DFT results

Q: What does PBEsol give for a (11-20) slab of germanium telluride (approximately 10 Å thick)?
A: The lattice constant a is 4.228 Å, the lattice constant b is 5.929 Å, the mean distance to the nearest neighbour is 2.722 Å and the height between the outermost atoms is 8.253 Å.

Task: estimate the PBE result for W2MoGeSi5 [Cm].
Answer: lattice constant a 7.942 Å, lattice constant b 4.593 Å and lattice constant c 7.950 Å

Q: What does r2SCAN give for a N_{O} center (6-fold site) in barium zirconate [I4/mcm] (N doping level: 8.33%)?
A: The lattice constant a is 5.938 Å, the lattice constant c is 8.527 Å, the mean distance from the doped site to its 2 nearest neighbours is 2.171 Å and the change in volume per atom is 1.036 %.

Q: What does PBE give for a P_{S} center (site 3 of 4) in ordered Cd0.25Zn0.75S [P3m1] (substitution level 1/16)?
A: The lattice constant a is 3.910 Å, the lattice constant c is 13.03 Å, the mean distance from the doped site to its 4 nearest neighbours is 2.451 Å and the change in volume per atom is -0.045 %.

Task: estimate the PBE+D3(BJ) result for P substituting for Te (site 1 of 4) in TiPd2Te4Se2 [P3m1] (1 in 16).
Answer: lattice constant a 3.848 Å, lattice constant c 15.98 Å, mean distance from the doped site to its 3 nearest neighbours 2.407 Å and change in volume per atom -1.073 %

Task: estimate the PBEsol result for Mn2ZnAl [P4/mmm].
Answer: lattice constant a 2.711 Å, lattice constant c 6.947 Å, density 6.579 g/cm³, mean distance to the nearest neighbour 2.587 Å and shortest distance between two atoms 2.587 Å

Q: What does PBE give for a Cd_{Li} center in LiPt6Pd [P4/mmm] (substitution level 1/4)?
A: The lattice constant a is 3.935 Å, the lattice constant c is 7.887 Å, the mean distance from the doped site to its 12 nearest neighbours is 2.816 Å and the change in volume per atom is 1.711 %.

Task: estimate the PBEsol result for α-quartz SiO2 [P3121].
Answer: lattice constant a 4.959 Å and lattice constant c 5.454 Å
When SiO2 (P3121) is measured, a = 4.913, c = 5.405 Å (α-quartz).

Q: What does PBEsol give for Se substituting for S in CoS2 [Pa-3] (12.5% Se)?
A: The lattice constant a is 5.435 Å, the mean distance from the doped site to its 4 nearest neighbours is 2.320 Å and the change in volume per atom is 2.293 %.

Q: What does PBEsol give for Zr2Si [I4/mcm]?
A: The lattice constant a is 6.554 Å, the lattice constant c is 5.260 Å, the density is 6.191 g/cm³, the mean distance to the nearest neighbour is 2.742 Å and the shortest distance between two atoms is 2.630 Å.
Experimentally, it has a = 6.612, c = 5.294 Å (diffraction) and a density of 5.99 g/cm³ (tetragonal, theoretical density).

Task: estimate the PBEsol result for P substituting for As in MoAs [P63/mmc] (6.25% P).
Answer: lattice constant a 3.308 Å, lattice constant c 13.29 Å, mean distance from the doped site to its 6 nearest neighbours 2.444 Å and change in volume per atom -0.632 %

Q: What does LDA give for Nb substituting for Ti in BaTiO3 [Pm-3m] (1 in 8)?
A: The lattice constant a is 3.954 Å, the mean distance from the doped site to its 6 nearest neighbours is 1.980 Å and the change in volume per atom is 1.111 %.